Formula  Symmetry  measured  Functional  Remark  Result
Y3GaTe2  C2/m  -  HSE06 hybrid DFT  -  calculated density 5.76 g/cc; energy relative to the most stable decomposition products 20 meV/atom
AcPt3  Pm-3m, #221  -  r2SCAN meta-GGA  -  formation enthalpy -0.7 eV per atom
K2Mg5In3  I4/mmm, #139  -  r2SCAN meta-GGA  -  net magnetic moment μ 0.0 Bohr magnetons per atom
Heusler ScCu2Al (110)  -  -  r2SCAN meta-GGA  -  vacuum work function 3.8 eV
tsumoite (BiTe)  -  formation enthalpy = -34 kJ/mol, or -0.1762 eV/atom (298 K, EMF of concentration cells)  r²SCAN+D4  -  formation enthalpy -0.2 eV per atom
Pb7Ti3O20  Cmmm  -  r2SCAN meta-GGA  -  net magnetic moment μ 0.0 Bohr magnetons per atom
TlLaS2  R-3m, #166  -  r²SCAN+rVV10  -  bulk modulus B0 46 GPa
U2IrC2  I4/mmm, #139  -  r2SCAN meta-GGA  -  elastic shear modulus 60 GPa; Young's modulus 163 GPa
Ti5GaSb3  P63/mcm  -  r2SCAN meta-GGA  -  net magnetic moment μ 0.0 Bohr magnetons per atom
Mg2Al2Se5  P-3m1, #164  -  r²SCAN+rVV10  -  largest principal value of the lattice thermal conductivity tensor at 300 K from r²SCAN with van der Waals interactions 8.3 W m⁻¹ K⁻¹
SmSbS  P4/nmm, #129  -  Meep, on r²SCAN  -  wire-grid polarizer extinction ratio at 365 nm 20.5 dB; optical transmission through the wire-grid polarizer (WGP) at 365 nm 68 %
franklinite (ZnFe2O4)  -  thermal conductivity = 4.06 W/(m K) (ceramic, 293 K, sintered at 1300 C)  Boltzmann equation in the hybrid HSE06  without scattering by spins  κL anisotropy (max/min) at 300 K from the HSE06 phonon BTE 1.00; lattice thermal conductivity along the least conductive direction at 300 K (BTE, HSE06) 17.49 W m⁻¹ K⁻¹; orientationally averaged κph at T = 300 K from the BTE with HSE06 force constants 17.49 W m⁻¹ K⁻¹; directionally averaged HSE06 κL at 300 K with 20 nm grains 4.1 W m⁻¹ K⁻¹